Task: estimate the AM05 result for Cr₂AlN (P6₃/mmc, No. 194).
Answer: calculated band gap 0.00 eV

When unstrained HfO2 (monoclinic, P21/c) is measured, the band gap is 5.8 eV.
Q: What does mTASK give for tetragonal HfO₂ ([001]–[110] shear strain: +4.5%)?
A: The calculated band gap is 6.29 eV.

Q: What does PBEsol+U give for BaPbZr₂O₆ (Amm2, No. 38) (constrained to the BaPbTi₂O₆ lattice)?
A: The calculated band gap is 3.19 eV.

Q: What does HSE06 give for Pt5SnSb (P4/mmm) (at 6 GPa)?
A: The calculated band gap is 0.00 eV.

Q: What does HSE06+D3 give for C₇H₄F₂Se (P2₁/m, No. 11) (pressurized to 1 GPa)?
A: The calculated band gap is 1.81 eV.

Task: estimate the HISS+SOC result for Sn₃Ge₂Si₇ (P3m1, No. 156) (+2% isotropic strain within the (112̄0) plane).
Answer: calculated band gap 0.70 eV

Task: estimate the PBEsol+DMFT result for Ti₂Ir₆B (Fm3̄m, No. 225).
Answer: calculated band gap 0.00 eV

Q: What does PBEsol give for Hf₅In₃ (Cmmm, No. 65)?
A: The calculated band gap is 0.00 eV.

Experiment gives CuPS3 (P42/mnm) a band gap of 2.2 eV (298 K, UV-vis diffuse reflectance).
Q: What does HSE06 give for CuPS₃ (P1, No. 1)?
A: The calculated band gap is 1.46 eV.

Q: What does HSE06 give for TiPt₃Au₂ (Cmmm, No. 65)?
A: The calculated band gap is 0.00 eV.

Task: estimate the rVV10 result for C₆H₄Br₂O₂Se (Pc, No. 7).
Answer: calculated band gap 2.50 eV

Task: estimate the LDA result for Al2B6N5P3 (P3m1) (+1% uniaxial strain along [1-100]).
Answer: calculated band gap 0.19 eV

As measured, unstrained P (black phosphorus (orthorhombic), Cmce) has a band gap of 0.33 eV (4.4 K, scanning tunneling spectroscopy).
Task: estimate the PBE0 result for P (R3̄m, No. 166) (+1.2% uniaxial strain parallel to [0001]).
Answer: calculated band gap 4.42 eV

Q: What does mBEEF give for SnGeSeTe (R3m) (-1% biaxial strain in the (10-10) plane)?
A: The calculated band gap is 0.31 eV.

Q: What does PBEsol give for Ta₃Ru (Pm3̄n, No. 223)?
A: The calculated band gap is 0.00 eV.

Q: What does r2SCAN+SOC give for PrPtPdAl (P6₃mc, No. 186)?
A: The calculated band gap is 0.00 eV.

Measurements on unstrained Mn3Ir (L12 (AuCu3 type), Pm-3m) find a band gap of 0 eV (metallic, no gap).
Task: estimate the r²SCAN result for Mn₃Ir (I4/mmm, No. 139) (+2.4% isotropic strain within the (001) plane) (remark: doubtful).
Answer: calculated band gap 0.00 eV

In the lab, Ta3Au (Pm-3n) shows a band gap of 0 eV (A15, a metal, no gap).
Task: estimate the HSE06 result for A15 Ta₃Au.
Answer: calculated band gap 0.00 eV

Measurements on unstrained Ta2O5 (phase not stated) find a band gap of 3.9 eV.
Q: What does GW (G0W0 from r2SCAN) give for B-Ta2O5 (C2/c) (+0.75% uniaxial strain along [100])?
A: The calculated band gap is 4.63 eV.

In experiments on C18H10Cl2O2S2 (P-1) at ambient pressure, the optical gap is 2.08 eV (295 K, optical spectroscopy).
Q: What does LDA give for C18H10Cl2O2S2 (P-1) (at 3 GPa)?
A: The calculated band gap is 1.12 eV.

Q: What does PBEsol give for Cs₂ScI₅ (P4/mmm, No. 123) (+0.75% uniaxial strain parallel to [001])?
A: The calculated band gap is 1.78 eV.

Task: estimate the r²SCAN result for AuAgCl6 (P312).
Answer: calculated band gap 0.21 eV

Task: estimate the HSE06 result for Ca₆MoWO₁₂ (R3̄, No. 148) (+1% uniaxial strain parallel to [112̄0]).
Answer: calculated band gap 4.15 eV

Measurements on UPdSn (GaGeLi type, P63mc) find a band gap of 0 eV (a metal, no gap).
Q: What does LDA give for UPdSn (P6/mmm, No. 191)?
A: The calculated band gap is 0.00 eV.

Task: estimate the HSE06 result for YLuIn2O6 (P-3m1).
Answer: calculated band gap 3.49 eV

Q: What does CAM-B3LYP give for GeSnSSe (Pmm2, No. 25)?
A: The calculated band gap is 2.94 eV.

Task: estimate the HSE06+D3 result for paraelectric thiourea (CH₄N₂S) (pressurized to 6 GPa).
Answer: calculated band gap 4.10 eV

Q: What does PBEsol give for BaCaAg₂As₂ (P3̄m1, No. 164) (-0.75% uniaxial strain parallel to [112̄0])?
A: The calculated band gap is 0.00 eV.

Q: What does GAM give for SeO₂ (Pmc2₁, No. 26) (-2% isotropic strain within the (010) plane)?
A: The calculated band gap is 3.92 eV.

As measured, SnSSe (alloy, P-3m1) has a band gap of 1.59 eV (nanostructure, diffuse reflectance).
Task: estimate the DSH+SOC result for SnSSe (Ima2, No. 46).
Answer: calculated band gap 3.33 eV

Task: estimate the LDA result for SnGe₅ (P2₁/m, No. 11).
Answer: calculated band gap 0.00 eV

Task: estimate the HISS result for CaInSn (P6₃/mmc, No. 194) (pressurized to 1.5 GPa).
Answer: calculated band gap 0.00 eV